DFT results

formula & space group & experiment & method & remark & theoretical band-gap energy [eV] \\
\hline
Y$_{4}$C$_{3}$ & I-43d & - & HSE06 & - & 1.08 \\
Tb$_{4}$Y$_{6}$Te$_{15}$ & C2/m & - & HSE06 & 4f levels left out & 1.21 \\
CsNaSbClF$_{6}$ & Cmc2$_{1}$ & - & HSE06 & - & 5.46 \\
wurtzite BeSe & - & BeSe (F-43m): band gap 4.0 eV & HSE06 & - & 4.11 \\
NaTl$_{4}$In$_{5}$Se$_{10}$ & R-3m & - & HSE06 & - & 0.65 \\
AgCu$_{4}$I$_{5}$ & I-4 & - & r2SCAN & - & 1.55 \\
CuZn2AlS4 & I-4 & - & HSE06 & - & 2.98 \\
Na$_{2}$Mo$_{3}$O$_{10}$ & C2/c & - & HSE06 & - & 4.67 \\
orthorhombic Ta$_2$CsSe$_4$ & Pmmn & - & r2SCAN & - & 0.00 \\
BaAl$_{2}$O$_{4}$ & P6$_{3}$22 & BaAl2O4 (P63): band gap 5.8 eV (approximate) & DD-r2SCANH with spin-orbit coupling & - & 7.42 \\
SbAsO$_{4}$ & P2$_{1}$/m & - & HSE06 & - & 4.79 \\
NaBaZrSbO$_{6}$ & P4/nmm & - & HSE06 & - & 5.20 \\
CaAl$_{2}$ThO$_{6}$ & Pmc2$_{1}$ & - & r2SCAN & - & 5.09 \\
Ca$_{3}$Ag$_{2}$Ga$_{9}$ & Immm & - & OFR2 & - & 0.00 \\
KTlTiO$_{3}$ & Pbcm & - & HSE06 & - & 3.35 \\
CsLa$_{2}$SbTe$_{2}$ & P-3m1 & - & r2SCAN+rVV10 & - & 0.92 \\
CuAu-ordered CuAlS$_{2}$ & - & CuAlS2 (I-42d): band gap 3.45 eV & HSE06 & - & 2.80 \\
Cr$_{2}$GeO$_{6}$ & Pnma & - & r2SCAN & - & 0.29 \\
CaCu(PO$_{4}$)(OH) & P2$_{1}$2$_{1}$2$_{1}$ & - & r2SCAN & - & 1.24 \\
Ca$_{5}$Cu$_{6}$PbP$_{6}$ & P-31m & - & HSE06 & - & 0.00 \\
Zr$_{5}$Al$_{3}$N & P6$_{3}$/mcm & - & r2SCAN & - & 0.00 \\
GaCl$_{3}$ & C2/m & - & optB86b-vdW & - & 3.90 \\
TlIn$_{2}$(OH)F$_{8}$·H$_{2}$O & P2$_{1}$/m & - & HSE06+D3 & - & 4.15 \\
NaCuMgTe$_{2}$ & P3m1 & - & HSE06 with spin-orbit coupling & - & 1.73 \\
Lu$_{2}$Mo$_{3}$O$_{12}$ & P-42$_{1}$m & - & HSE06 & - & 4.98 \\
CdZn$_{8}$O$_{8}$(OH)F & Cmc2$_{1}$ & - & HSE06+D3 & - & 1.98 \\
Mg12As3N5 & Ia-3d & - & r2SCAN+rVV10 & - & 0.63 \\
CsCuHfSe$_{3}$ & Pnma & CsCuHfSe3 (Cmcm): band gap 1.2 eV (powder, diffuse reflectance) & HSE06 & - & 1.15 \\
BaGeN$_{2}$ & Cmce & - & HSE06 & - & 3.41 \\
TiSi$_{2}$ & I4/mmm & TiSi2 (ε): band gap 0 eV (metallic, no gap) & r2SCAN & - & 0.00 \\
KYHfS$_{4}$ & Cmcm & - & r2SCAN & - & 1.56 \\
RbReF$_{6}$ & R-3 & - & HSE06 & - & 1.97 \\